Calculations on a (100)-cut slab of CoAl6 (around 9 Å thick, {310} surface in the parent cubic setting, substitutional Cu on the outermost Al sites) with r²SCAN+rVV10 yield a WF of 4.6 eV.
Calculations on bismuth on the germanium site (BiGe) (site 2 of 2) in SnGeSiN4 in Pm (sublattice concentration 1/4) with PBE (remark: doubtful: it includes the strain energy of another functional's geometry) yield an energy of substitution of 2.8 eV.
Calculations on the (010) surface of InGaPAs in Cm (8.3 Å film) with HSE06@PBE yield an ionization potential of 5.5 eV.
Calculations on Li substituting for Pt in PtTe in R-3m (1 in 14) with PBE+D3(BJ) yield a density of electronic states g(E) within roughly 0.4 eV on either side of the Fermi level of 0.489 states/eV per atom.
With PBE, we obtain for the (101) surface of rutile tin(IV) oxide (slab thickness = 10.8 Å) an avg. NN distance r_NN of 2.050 Å, a film thickness t from the outermost nuclear positions of 9.790 Å and a smallest interatomic separation of 1.996 Å.
Calculations on TiSnS4 in C2/m with LDA (remark: doubtful: it includes the strain energy of another functional's geometry) yield a ΔE_f of -0.9 eV/atom.
With r2SCAN, we obtain for Hf2Si (dihafnium silicide) in I4/mcm (remark: doubtful: it includes the strain energy of another functional's geometry) a ΔE_f of -0.8 eV/atom. Experiment gives Hf2Si (I4/mcm) a formation enthalpy of -190 kJ/mol (298 K).
With PBE+D3, we obtain for the (100) surface of KCu3S2 in C2/m (slab thickness = 6.6 Å) (remark: doubtful: it includes the strain energy of another functional's geometry) a surface formation energy of 0.7 J m-2.
Calculations on a neutral Hf-on-Zr antisite in a sheet of Hf2ZrSeS5 (36-atom cell) with PBEsol yield a conduction band minimum below the vacuum level of 5.2 eV.
With PBE, we obtain for an isolated sheet of GeCrTe3 a lattice constant a of 6.892 Å, an avg. NN distance r_NN of 2.612 Å, a vertical distance between the top and bottom atoms of 3.445 Å and a mean bond length at the Ge site for 4-fold coordination of 2.572 Å.
With MACE-MPA-0+D3(BJ) (machine-learned potential), we obtain for In4Se3S in Pm (remark: without LO-TO splitting) a highest Γ-point phonon frequency of 268 1/cm.
With PBEsol+D3(BJ), we obtain for AlN (aluminium nitride) a calculated band gap of 3.9 eV. Measurements on it find a band gap of 6.2 eV (adamantine, 300 K).
With PBE0, we obtain for GeSi3O8 in P2/m a calculated maximum bandgap in the neighbourhood of the Fermi energy of 6.703 eV and a calculated highest occupied to lowest unoccupied eigenvalue gap of 6.703 eV.
With PBE, we obtain for the (11-20) surface of Ga2PAs in P3m1 (slab thickness = 7.8 Å) (remark: doubtful: it includes the strain energy of another functional's geometry) a surface formation energy of 0.5 J m-2.
Calculations on MgGeO3 (magnesium metagermanate) in C2/m with TPSS yield a calculated band gap of 3.0 eV. Experimentally, MgGeO3 (Pbca) has an optical gap of 5.68 eV (polycrystal, 295 K, diffuse reflectance).
With PET-OMAD-S (machine-learned potential), we obtain for a neutral Li interstitial in rock-salt PbSe in Fm-3m (32-atom cell, from the pure elements) a ΔE_f of -0.8 eV.
With vdW-DF-cx, we obtain for NaCl (common salt) a calculated minimum direct band gap of 5.213 eV. Measurements on it find a band gap of 8.5 eV (rock-salt, approximate).
With PBEsol, we obtain for Mg2InSn in Cmmm a density of electronic states g(E) within roughly 0.4 eV on either side of the Fermi level of 0.372 states/eV per atom, a Voigt–Reuss–Hill shear modulus of 17.45 GPa, a Young's modulus E in the Hill approximation of 46.81 GPa, a maximum phonon frequency at Γ (simulation cell) of 227.1 1/cm and a ΔE_mix vs. Cmmm In3Sn and Cmmm Mg3Sn of -80.54 meV atom⁻¹.
With LDA, we obtain for an isolated sheet of rhombohedral chromic bromide (N = 2 layers) a maximum spin magnetic moment on a single atom of 2.774 Bohr magnetons.
With PBE+D3, we obtain for antimony on the tellurium site (SbTe) in BaCd2CTe in P3m1 (sublattice concentration 1/6) (remark: doubtful: it includes the strain energy of another functional's geometry) an energy of substitution of 1.2 eV.
With PBEsol, we obtain for a neutral Li interstitial in TaNbO5 in Pm (28-atom cell) a calculated maximum bandgap in the neighbourhood of the Fermi energy of 1.811 eV and a calculated highest occupied to lowest unoccupied eigenvalue gap of 0.000 eV.
With LDA, we obtain for the (110) surface of Si in C2/m (10.2 Å film, hydrogen-capped) a calculated minimum direct band gap of 1.714 eV. Measurements on bulk Si (Fd-3m) find a smallest direct gap of 3.43 eV (0 K, at zone centre).
Calculations on rock-salt zirconium(III) nitride in Fm-3m with PBEsol (remark: doubtful: it includes the strain energy of another functional's geometry) yield a ΔE_f of -2.2 eV/atom. In the lab, it shows a formation enthalpy of -365.3 kJ/mol (298 K, NIST-JANAF thermochemical tables).
With PBE0@PBE, we obtain for the (100) surface of Li3GaAl2O6 in C2/m (8.7 Å film) a calculated minimum direct band gap of 4.884 eV.
Calculations on the (010) surface of HfZrC2 in Pmmn (7.0 Å film) with PBE yield a WF of 3.9 eV.
With PBE, we obtain for a neutral vacant bromine site (VBr) in LiBr (lithium bromide) in I4/mmm (+2% biaxial strain in the (001) plane, 32-atom supercell) a net μ_spin per cell of 1 Bohr magnetons and a maximum spin magnetic moment on a single atom of 0.014 Bohr magnetons.
Calculations on Sn substituting for Ga (site 4 of 4) in Ga4AlP5 in R3m (25% Sn) with PBEsol (remark: doubtful) yield a net μ_spin per cell of 0.379 Bohr magnetons and a maximum spin magnetic moment on a single atom of 0.058 Bohr magnetons.
With PBE, we obtain for neutral oxygen in an interstitial position (O_i) in YSc2AlN4 in R3m (32 atoms per supercell, pure elements as reference) (remark: doubtful: it includes the strain energy of another functional's geometry) a ΔE_f of 0.7 eV.
With PBEsol, we obtain for the (001) surface of rock-salt GeC in Fm-3m (6.5 Å film) a WF of 4.8 eV.
With r²SCAN+SOC, we obtain for the (110) surface of tetragonal WSi2 in I4/mmm (15.9 Å film) a calculated band gap of 0.0 eV. When WSi2 (hexagonal, P6222) is measured, the band gap is 0.4 eV (film, thermal gap from intrinsic region above 800 K, metastable phase, sheet resistivity vs temperature).
With PBEsol, we obtain for the (110) surface of CoCu2 in I4/mmm (slab thickness = 6.9 Å) a net spin moment of 0.6 μB/atom.
Calculations on the (110) surface of Al2MnCu in P4/mmm (slab thickness = 7.9 Å) with r2SCAN yield a net spin moment of 0.7 μB/atom.